formula & symmetry & system & functional & calculated band gap [eV] & experiment \\
\hline
W-Co-Cu-Al compound WCoCuAl & P4mm, #99 & uniaxial strain ε = +2% along [100] & LDA & 0.00 & - \\
SnBiSbTe$_{4}$ & - & isolated sheet, uniaxially strained in-plane by +3%, normal to a shortest lattice vector, remaining dimensions unchanged & HSE06@PBE & 0.83 & - \\
In$_{6}$P$_{2}$NAs$_{3}$ & P31m, #157 & - & revPBE & 0.00 & - \\
indium sulfide InS & I4/mcm, #140 & - & r²SCAN & 0.51 & InS (Pnnm): band gap 1.9 eV (single crystal, 300 K, optical measurements) \\
3C-SiC & F$\bar{4}$3m, #216 & +2% (111) biaxial strain & HSE06 & 2.25 & unstrained SiC (3C, F-43m): band gap 2.42 eV (indirect, cryogenic temperature) \\
HgZn3S4 & Cm & - & HSE06@PBE & 2.30 & - \\
La$_{4}$O$_{4}$SSe & P2/m, #10 & biaxially strained by +3.6% in the (001) plane, cell otherwise fixed & LDA & 2.24 & - \\
A-type Y$_{2}$O$_{3}$ & - & -1% (10$\bar{1}$0) biaxial strain & LDA & 4.12 & unstrained Y2O3 (Ia-3): band gap 5.6 eV (approximate value) \\
Mg$_{3}$Zn$_{2}$CdS$_{3}$Se$_{3}$ & P31m, #157 & uniaxial strain ε = -1.2% along [0001] & HSE06@PBE & 2.87 & - \\
KMgP & P4/nmm & - & r²SCAN0 & 3.63 & - \\
S & P3$_{1}$21, #152 & - & GW (G₀W₀@LDA) & 2.93 & S (Fddd): band gap 2.6 eV (300 K) \\
titanium tantalum niobium carbide Ti$_{3}$Ta$_{2}$Nb$_{3}$C$_{4}$ & P3m1, #156 & +1.2% (0001) biaxial strain & vdW-DF2 & 0.00 & - \\
Zr$_{2}$O$_{3}$S & Pmm2, #25 & - & HSE06@PBE & 3.31 & - \\
Te$_{2}$V$_{2}$O$_{9}$ & Fdd2, #43 & - & HSE06 & 3.36 & band gap 2.0 eV (single crystal, absorption edge) \\
cobalt nickel silicide CoNi$_{4}$Si$_{10}$ & R$\bar{3}$m, #166 & uniaxial strain ε = -3% along [0001] & PBEsol & 0.00 & - \\
barium bismuth oxide Ba$_{2}$Bi$_{2}$O$_{5}$ & P2$_{1}$/c, #14 & +2.4% (001) biaxial strain & r²SCAN & 2.20 & - \\
Sn & R$\bar{3}$, #148 & - & revPBE & 0.00 & Sn (α, Fd-3m): band gap 0.0 eV (300 K) \\
sodium iron oxide NaFeO$_{2}$ & C2/m, #12 & - & HSE06 & 2.91 & - \\
wurtzite AlSb & P63mc & - & r²SCAN+D4 & 1.41 & AlSb (F-43m): band gap 1.65 eV (300 K) \\
scandium niobium oxide ScNbO$_{4}$ & Pmn2$_{1}$, #31 & uniaxial strain ε = -1% along [001] & LDA & 2.51 & unstrained ScNbO4 (monoclinic wolframite-type, P2/c): band gap 4.8 eV (powder, UV-vis diffuse reflectance) \\
CsRbSCl6 & P4/nmm & - & WC & 2.08 & - \\
Si$_{3}$N$_{4}$ & Fd$\bar{3}$m, #227 & at the lattice parameters of Ge$_{3}$N$_{4}$ & HSE06@PBE & 3.81 & unstrained Si3N4 (amorphous): band gap 5.0 eV (approximate value) \\
high-temperature clinoenstatite (MgSiO3) & C2/c & -3% biaxial strain in the (001) plane & PW91 & 4.76 & unstrained MgSiO3 (enstatite, Pbca): band gap 8.8 eV (300 K, normal-incidence specular reflectance) \\
ordered In$_{0.5}$Ga$_{0.5}$As & Cm, #8 & uniaxial strain ε = +1.6% along [010] & r²SCAN & 0.38 & In0.5Ga0.5As (alloy): band gap 0.8 eV (polycrystal, 100 K, direct, n = 5e16 to 2.5e18 cm-3, photoconductivity) \\
InBAsP & R3m, #160 & - & r²SCAN & 0.00 & - \\
Z-phase NbCrN & - & - & PBEsol & 0.00 & - \\
potassium bismuth titanium oxide KBiTi$_{2}$O$_{6}$ & I$\bar{4}$2m, #121 & - & r²SCAN & 2.56 & K0.5Bi0.5TiO3 (alloy, P4mm): optical gap 3.01 eV (ceramic, direct-gap Tauc plot, UV-visible Tauc plot) \\
Ru-Ir-Co compound Ru$_{3}$Ir$_{2}$Co & P$\bar{3}$m1, #164 & uniaxial strain ε = -1.5% along [0001] & r²SCAN & 0.00 & - \\
ordered Ga$_{0.75}$Al$_{0.25}$Sb & R3m, #160 & - & LDA & 0.23 & - \\
silver gold oxide AgAu$_{3}$O$_{2}$ & R$\bar{3}$m, #166 & -0.75% (0001) biaxial strain & HSE06@PBE & 1.63 & - \\
ordered Hg$_{0.5}$Zn$_{0.5}$S & P6$_{3}$mc, #186 & uniaxial strain ε = +1.6% along [11$\bar{2}$0] & GLLB-SC & 1.21 & - \\
iron nickel boride Fe$_{3}$NiB$_{4}$ & Pmn2$_{1}$, #31 & - & SCAN & 0.00 & - \\